| compound | symmetry | case | theory | remark | cell volume per atom [Å3/atom] | measured |
|---|---|---|---|---|---|---|
| rocksalt MnSe | - | - | r2SCAN | not the ground state | 20.5 | volume = 20.66 Å³/atom (diffraction) |
| KNaMg2Ge4O10F2 | C2/m | - | PBEsol | - | 13.6 | - |
| Na3AgAu2C6 | No. 12 | - | PBEsol | - | 18.0 | - |
| PbAt2 | No. 36 | - | r2SCAN+rVV10 | - | 44.6 | - |
| Cd3Pt4Cu | No. 139 | - | PET-OMAD-S (machine-learned potential) | - | 15.8 | - |
| LiOsF6 | No. 149 | - | PBEsol | - | 12.3 | - |
| HfTaSi2O7 | No. 5 | - | r2SCAN | - | 11.8 | - |
| Zr3SSe5 | No. 156 | - | HSE06+D3(BJ) | - | 23.3 | - |
| TaCr2N | Cmmm | - | r2SCAN+rVV10 | - | 11.5 | - |
| Cd3Zn2STe4 | No. 8 | -3.6% (010) biaxial strain | r2SCAN | - | 29.1 | - |
| Na3Sr3Zn3Bi2As | Imm2 | - | r2SCANh+SOC | - | 28.1 | - |
| ZrMnCoGe | F-43m | - | LDA | - | 12.9 | - |
| rocksalt YN | No. 225 | +0.5% (001) biaxial strain | HISS | - | 14.6 | unstrained YN (Fm-3m): volume = 14.50 Å³/atom (diffraction) |
| Sr2PtCu3 | No. 166 | - | r2SCAN | - | 19.1 | - |
| V5Cu | No. 65 | - | MACE-MPA-0 (machine-learned potential) | - | 13.1 | - |
| ZnWN2 | No. 194 | - | PET-OMAD-S (machine-learned potential) | - | 9.8 | - |